DFT (PBEsol) gives a Pd_Ca center in ilmenite-type calcium stannate (1 in every 6 substituted) a computed maximum bandgap in the neighbourhood of the Fermi energy of 0.815 eV and a computed energy gap between occupied and unoccupied states of 0.815 eV. As measured, undoped CaSnO3 (R-3) has a band gap of 4.4 eV (powder, optical absorption).
DFT (r2SCAN) gives a neutral V_Cl center (5-fold site) in tetragonal Rb2TaSCl5 (space group I4mm) (supercell of 36 atoms) a computed maximum bandgap in the neighbourhood of the Fermi energy of 2.570 eV and a computed energy gap between occupied and unoccupied states of 0.000 eV.
HISS predicts that cubic Zn3N2 (zinc nitride) (space group Ia-3) has a computed maximum bandgap in the neighbourhood of the Fermi energy of 1.659 eV and a computed energy gap between occupied and unoccupied states of 1.659 eV. In the lab, Zn3N2 (cubic anti-bixbyite, Ia-3) shows an optical gap of 1.32 eV (film, optical transmittance and reflectance).
DD-RSH-CAM predicts that trigonal Sr3P2 (strontium phosphide) (space group P-3m1) has a computed maximum bandgap in the neighbourhood of the Fermi energy of 1.368 eV and a computed energy gap between occupied and unoccupied states of 1.368 eV.